Crystal & Space group & System & Method & Result & experiment \\
\hline
TiZr$_2$HfO$_8$ & C222 & under uniaxial strain of -1.6% in the [001] direction & DFT-PBEsol & lattice constant a 5.604 Å; unit cell dimension b 10.45 Å; c lattice constant 5.476 Å; volumetric mass density 5.560 g/cm3; average nearest-neighbor distance 2.001 Å; minimum distance from Zr to its nearest neighbors 2.027 Å & - \\
HgCd$_2$STe$_2$ & Imm2 & under uniaxial strain of -1.6% in the [001] direction & DFT-r2SCAN & lattice constant a 4.539 Å; unit cell dimension b 4.541 Å; c lattice constant 18.53 Å; volumetric mass density 6.199 g/cm3; average nearest-neighbor distance 2.711 Å; minimum distance from Te to its nearest neighbors 2.811 Å & - \\
CoRuNi$_2$Ge$_4$ & Pm & uniaxial strain ∥ [010]: -2.4% & DFT-PBEsol & lattice constant a 5.610 Å; unit cell dimension b 3.097 Å; c lattice constant 6.121 Å; volumetric mass density 8.867 g/cm3; average nearest-neighbor distance 2.357 Å; minimum distance from Co to its nearest neighbors 2.354 Å & - \\
Chevrel phase CaMo$_6$S$_8$ & - & under uniaxial strain of +0.8% in the [0001] direction & DFT-PBEsol & lattice constant a 9.024 Å; c lattice constant 11.38 Å; volumetric mass density 5.414 g/cm3; average nearest-neighbor distance 2.425 Å; minimum distance from Mo to its nearest neighbors 2.386 Å; longest Mo bond length in the first coordination shell 2.753 Å & unstrained CaMo6S8 (rhombohedral, R-3): a = 9.19, c = 11.29 Å (hexagonal axes) \\
WMo2 & P-3m1 & +2.4% biaxial strain in the (0001) plane & DFT-r2SCAN & lattice constant a 4.579 Å; c lattice constant 2.684 Å; volumetric mass density 12.81 g/cm3; average nearest-neighbor distance 2.684 Å; minimum distance from Mo to its nearest neighbors 2.684 Å; longest Mo bond length in the first coordination shell 2.793 Å & - \\
ZnMgSi$_2$O$_6$ & Cm & - & DFT-PBEsol & lattice constant a 12.73 Å; unit cell dimension b 2.898 Å; c lattice constant 5.608 Å; volumetric mass density 3.941 g/cm3; average nearest-neighbor distance 1.706 Å; lattice parameter β (conventional cell) 100.0 degrees & - \\
H$_2$SeO$_4$ & P2$_1$2$_1$2$_1$ & under uniaxial strain of -0.5% in the [010] direction & r²SCAN+D3(BJ) & lattice constant a 4.568 Å; unit cell dimension b 8.031 Å; c lattice constant 8.238 Å; volumetric mass density 3.186 g/cm3; average nearest-neighbor distance 1.260 Å; minimum distance from O to its nearest neighbors 1.012 Å & H2SeO4 (P212121): a = 4.623, b = 8.181, c = 8.542 Å (diffraction, on the paper's own axes); unstrained H2SeO4 (P212121): density = 3.004 g/cm³ (288 K) \\
DyNi3Cu2In & R-3m & - & DFT-PBE & lattice constant a 4.942 Å; c lattice constant 29.51 Å & - \\